Crystal, Symmetry, Case, Theory, Bulk modulus [GPa], expt.
LiMg₆InO₈, No. 123, -, MACE-MPA-0 (machine-learned potential), 148, -
simple cubic As, -, -, GGA-PBEsol, 89, "As (R-3m): bulk modulus = 41.2 GPa (single crystal, single-crystal X-ray diffraction in helium at room temperature)"
InAs, No. 186, same cell size and shape as InSb, PBE+D3(BJ), 16, "unstrained InAs (zincblende, F-43m): bulk modulus = 60 GPa"
GaAlAsSb, No. 156, same cell size and shape as GaAlPSb, r²SCAN, 80, -
Mg₂SnSiO₆, No. 8, -, AM05, 82, -
PbCd₄S₅, No. 12, -, SevenNet-l3i5 (machine-learned potential), 66, -
In₂AlPAs₂, No. 119, same cell size and shape as In₂GaPAs₂, PET-OMat-S+D3(BJ) (machine-learned potential), 61, -
Mn₃HgS₃Se, No. 6, -, PET-OMat-S+D3(BJ) (machine-learned potential), 57, -
Ta₂VSi₆, No. 21, -, PET-OMAD-S (machine-learned potential), 177, -
CoAg, No. 65, -, SevenNet-l3i5 (machine-learned potential), 140, -
CsMgF₃, No. 221, -, GGA-PBEsol, 72, -
Pd₂SbHg, No. 225, -, DFT-LDA, 149, -
cubic Li₃Sb, -, same cell size and shape as Li₃Bi, SevenNet-0 (machine-learned potential), 22, -
Pb2SnTiO6, P4mm, -, GGA-PBEsol, 122, -
GeTi2O6, C222, -, rigid-ion Morse (force field), 98, -
β-Si₃N₄, -, P63 starting geometry, PET-OMat-S (machine-learned potential), 231, bulk modulus = 270 GPa (equation of state)